Calculations on CuLiSc₂O₄ in R3̄m (1/1 superlattice) with rigid-ion Morse (force field) yield a V/N of 12.8 Å3/atom.

Calculations on TaMg₃N₃ in Cmcm with r2SCAN+SOC yield a V/N of 13.1 Å3/atom.

With hybrid DFT (HSE06), we obtain for Ga5AlP4As2 in P3m1 a V/N of 21.5 Å3/atom.

Calculations on Al₂InPAs₂ in I4̄m2 (-3% uniaxial strain parallel to [110]) with TM yield a V/N of 23.2 Å3/atom.

Calculations on Cu5Ga in Cmmm (+2% biaxial strain in the (001) plane) with HSEsol yield a V/N of 11.9 Å3/atom.

With DFT (r2SCAN), we obtain for ordered Ga₀.₂₅Sc₀.₇₅N in C2/m a V/N of 10.9 Å3/atom.

Experiment gives BaS2 (C2/c) a volume of 29.04 Å³/atom (diffraction). Calculations on BaS₂ (barium disulfide) in I4/mcm with DFT (r2SCAN) yield a V/N of 27.7 Å3/atom.

With PET-OMAD-S+D3(BJ) (machine-learned potential), we obtain for SnBrI3 in P21 (at 3 GPa) a V/N of 32.3 Å3/atom.